Calculated properties

formula & symmetry & case & experiment & theory & remark & result \\
\hline
Zr$_{2}$HfS$_{2}$Te$_{3}$Se & P1 & Cm atomic arrangement with 31% mixed pairs & - & HISS & doubtful: it includes the strain energy of another functional's geometry & energy relative to the Cm order with 44% unlike pairs -3.215 meV/atom \\
K$_{2}$CsAsO$_{4}$ & I$\bar{4}$2m & -1% [110] uniaxial strain & - & MACE-MPA-0 (machine-learned potential) & - & energy relative to the unstrained cell 0.105 meV/atom; uniaxial stress, positive in tension -0.155 GPa \\
Ba$_{3}$Ge$_{4}$ & Immm & at 4.5 GPa & Ba3Ge4 (Cmmm) at ambient pressure: volume = 31.12 Å³/atom (diffraction) & PET-OMAD-S (machine-learned potential) & - & volume 26.8 Å³/atom \\
InRuO$_{4}$ & P2$_{1}$/c & - & - & mBEEF & - & density of states within about 0.4 eV of the Fermi level 0.231 states/eV per atom; spin polarisation near the Fermi level 44.31 %; largest spin moment on one atom 1.916 μB \\
MgPbSrH$_{6}$ & P3m1 & lattice fixed to that of BaSrMgH$_{6}$ & - & DFT-PBEsol & - & elastic constant C33 50.17 GPa; elastic constant C44 15.41 GPa; Poisson's ratio (Hill average) 0.191; longitudinal speed of sound in a polycrystal 3.322 km/s; transverse speed of sound in a polycrystal 2.054 km/s; elastic Debye temperature 289.6 K \\
PtCd4 & Ccce & on the lattice of PtSn4 & - & DFT-HSE06 & - & calculated band gap 0.00 eV \\
Ni$_{3}$FeY$_{4}$ & I4/mmm & - & - & mBEEF & - & density of states within about 0.4 eV of the Fermi level 0.695 states/eV per atom \\
Li2SnBr6 & P-31m & - & - & vdW-DF & - & volume 30.2 Å³/atom \\
Au$_{3}$Ba$_{6}$Sb$_{2}$As & C2/m & ordered C2/m structure & - & DFT-HSE06 & - & density 7.018 g/cm³; mean distance to the nearest neighbour 3.480 Å; lattice constant a 10.01 Å; lattice constant b 17.35 Å; lattice constant c 10.01 Å; β of the conventional cell 109.5 ° \\
TiZrMg$_{2}$O$_{6}$ & R3 & (11$\bar{2}$0) biaxial strain, ε = -1.2% & - & DFT-r2SCAN & - & volume 10.7 Å³/atom \\
Co$_{2}$RhIr$_{3}$W$_{4}$ & C2 & - & - & MACE-MPA-0 (machine-learned potential) & - & volume 14.3 Å³/atom \\
Sn$_{2}$AuCu$_{5}$ & Amm2 & - & - & DFT-r2SCAN & - & lattice constant a 4.290 Å; lattice constant b 5.723 Å; lattice constant c 9.805 Å; density 10.38 g/cm³; mean distance to the nearest neighbour 2.642 Å; shortest distance from Sn to its first shell of neighbours 2.687 Å \\
Zn$_{2}$Be$_{2}$STe$_{3}$ & R3m & - & - & DFT-PBEsol & - & hole mass (harmonic mean over directions) 0.289 m_e; shear modulus (Hill average) 33.30 GPa; Young's modulus (Hill average) 84.32 GPa; elastic constant C11 108.6 GPa; elastic constant C12 35.77 GPa \\
HgTe & P6$_{3}$/mmc & - & HgTe (zincblende, F-43m): density = 8.1 g/cm³ (300 K) & DFT-PBEsol & - & density 8.106 g/cm³ \\
Co$_{5}$Zr & F$\bar{4}$3m & -1.2% [111] uniaxial strain & - & DFT (LDA) & - & energy relative to the unstrained cell 1.356 meV/atom; uniaxial stress, positive in tension -3.109 GPa \\
γ-TeO$_{2}$ & - & -2% [001] uniaxial strain & unstrained TeO2 (P212121): volume = 15.23 Å³/atom (diffraction) & DFT-HSE06 & - & volume 16.2 Å³/atom \\